According to GGA-PBEsol, orthorhombic Ge3 Ru4 Ti1 (Pmmm) has a formation energy of -0.46 eV per atom. At the MACE-MPA-0 (machine-learned potential) level, rhombohedral As1 Br1 Fe2 (R3m) (remark: not the ground state; doubtful: it relaxed to a cell whose proportions differ from the given one's by over 8%) shows a formation energy of 0.22 eV per atom. According to MACE-MPA-0 (machine-learned potential), CdZn2O3 (I-4m2) has a formation energy of -1.41 eV per atom. According to LAK, orthorhombic In2 Mg1 N4 Zr1 (Pmm2) (remark: doubtful: it includes the strain energy of another functional's geometry) has a formation energy of -0.74 eV per atom. According to rVV10, monoclinic C14H18Au2Cl4N2 (C2/m) has a formation energy of -0.22 eV per atom. According to AM05, cubic Ge1 Rh1 (F-43m) has a formation energy of 0.08 eV per atom. Experiment gives Ge1 Rh1 (Pnma) a formation enthalpy of -113.8 kJ/mol, or -0.5897 eV/atom (direct synthesis calorimetry). According to GGA-PBEsol, orthorhombic Au2 Bi1 Ni2 Sn1 (Cmcm) has a formation energy of -0.06 eV per atom. At the RPA@r²SCAN level, InPS2 (R-3m) shows a formation energy of -0.07 eV per atom.